First-principles data

compound	symmetry	method	remark	result	experimental value
RbCrCl2	P4/mmm	DFT (r2SCAN)	-	calculated direct band gap 1.97 eV	-
Ba3Dy4O9	R32	hybrid DFT (HSE06)	4f levels left out	calculated direct band gap 4.72 eV	-
tetragonal LiAlS<sub>2</sub> (lithium aluminum disulfide)	P4<sub>1</sub>2<sub>1</sub>2	r²SCANh	-	calculated direct band gap 5.16 eV; calculated density 1.99 g cm⁻³; decomposition energy (negative if stable) 31 meV atom⁻¹	-
orthorhombic TlHgF<sub>3</sub>	Pnma	hybrid DFT (HSE06)	-	calculated direct band gap 3.74 eV	-
Tl2InBr3	P-3m1	hybrid DFT (HSE06)	-	calculated direct band gap 1.99 eV	-
CaN	C2/m	hybrid DFT (HSE06)	-	calculated direct band gap 1.30 eV; calculated density 2.53 g cm⁻³	-
monoclinic BaSi(PO<sub>4</sub>)<sub>2</sub>	C2/m	hybrid DFT (HSE06)	-	calculated direct band gap 7.45 eV; calculated density 3.90 g cm⁻³; decomposition energy (negative if stable) -9 meV atom⁻¹	-
trigonal Bi<sub>2</sub>Cd<sub>2</sub>Se<sub>5</sub>	P-3m1	hybrid DFT (HSE06)	-	calculated direct band gap 0.76 eV	-
CuHgSi3As5	P1	hybrid DFT (HSE06)	-	calculated direct band gap 1.09 eV	-
NaMoS₂ (sodium molybdenum sulfide)	C2/c	hybrid DFT (HSE06)	-	calculated direct band gap 2.58 eV	-
monoclinic TlIr<sub>5</sub>Se<sub>8</sub>	C2/m	hybrid DFT (HSE06)	-	calculated direct band gap 0.85 eV	-
Gd2S3-type scandium oxide	-	hybrid DFT (HSE06)	-	calculated direct band gap 3.97 eV	Sc2O3 (Ia-3): band gap = 5.9 eV (single crystal)
Li2ClF	R-3m	hybrid DFT (HSE06)	-	calculated direct band gap 6.31 eV	-
tetragonal Tl<sub>2</sub>ZnTe<sub>2</sub>	I-42d	r²SCAN+rVV10	-	calculated direct band gap 1.13 eV	-
tetragonal TeO<sub>2</sub> (tellurium dioxide)	P4<sub>1</sub>2<sub>1</sub>2	DFT (r2SCAN)	-	calculated direct band gap 3.70 eV	TeO2 (alpha-TeO2 (paratellurite), P41212): smallest direct gap = 3.79 eV (powder, diffuse reflectance spectroscopy)
rhombohedral KNiAsO<sub>4</sub>	R-3	r²SCAN+U	-	calculated direct band gap 3.90 eV	-
TlAgZn3Te5	P1	hybrid DFT (HSE06)	-	calculated direct band gap 1.06 eV	-
cubic VF<sub>3</sub> (vanadium(III) fluoride)	I4<sub>1</sub>32	r²SCAN+U	-	calculated direct band gap 1.48 eV	-
rhombohedral CuNbO<sub>3</sub>	R3c	DFT (r2SCAN)	-	calculated direct band gap 0.81 eV	CuNbO3 (C2/m): smallest direct gap = 2.09 eV (powder, diffuse reflectance)
scheelite-type neodymium arsenate	-	DFT (r2SCAN)	4f levels left out	calculated direct band gap 4.90 eV	-
trigonal BaMg<sub>2</sub>Sb<sub>2</sub>	P-3m1	hybrid DFT (HSE06)	-	calculated direct band gap 2.14 eV	-
cubic Cs<sub>2</sub>RbBiF<sub>6</sub>	Fm-3m	hybrid DFT (HSE06)	-	calculated direct band gap 6.29 eV	-
triclinic PrBS<sub>3</sub>	P-1	hybrid DFT (HSE06)	4f levels left out	calculated direct band gap 3.27 eV	-
tetragonal NiP<sub>2</sub> (nickel diphosphide)	I4/mmm	hybrid DFT (HSE06)	-	calculated direct band gap 1.26 eV	NiP2 (monoclinic, C2/c): band gap = 0.5 eV (polycrystal, thermal gap extrapolated to 0 K, resistivity vs temperature)